r2SCAN meta-GGA run on LaSc₂AlN₄ in P2/m, no. 10 finished: calculated minimum vertical band gap = 0.693 eV
GW (G0W0 from PBE) run on Ga₂AlSb₃ in I4̄m2, no. 119 finished: calculated minimum vertical band gap = 1.059 eV
MS2 run on CdSnO₂ in P4mm, no. 99 finished: calculated minimum vertical band gap = 1.116 eV
LDA (VWN) run on LaYGeI₂, free-standing 2D crystal, -0.75% equibiaxial in-plane strain finished: calculated minimum vertical band gap = 0.411 eV
GGA-PBEsol run on SbTaC₂ in R3m, no. 160 finished: calculated minimum vertical band gap = 1.406 eV
PBE+D3 run on ordered Cd₀.₂Hg₀.₄Zn₀.₄S in Imm2, no. 44 finished: calculated minimum vertical band gap = 0.651 eV
GGA-PBE run on Ba2Zr6BCl17 in I4/m, at 1 GPa finished: calculated minimum vertical band gap = 1.158 eV
HSE06 hybrid DFT run on Ga₄N₃P in Pmm2, no. 25 (remark: doubtful: the step to a band edge, which was taken from another method's bands, may not hold here) finished: calculated minimum vertical band gap = 1.460 eV
DFT-LDA run on CaTiO2S in P4/mmm finished: calculated minimum vertical band gap = 1.128 eV
HSE06@PBE run on laffittite (AgHgAsS₃), ε_biax = -1.6% in the (010) plane finished: calculated minimum vertical band gap = 2.127 eV; vs measured: unstrained AgHgAsS3 (Cc): optical gap = 1.9 eV (at an unstated temperature)
HSE06@PBE run on Li₂Be₂SiS in P4mm, no. 99 finished: calculated minimum vertical band gap = 1.572 eV
PBE0 run on anatase-type SnO₂ in I4₁/amd, no. 141, lattice parameters set to ZrO₂ values finished: calculated minimum vertical band gap = 4.200 eV; vs measured: unstrained SnO2 (rutile, P42/mnm): band gap = 3.59 eV (direct forbidden)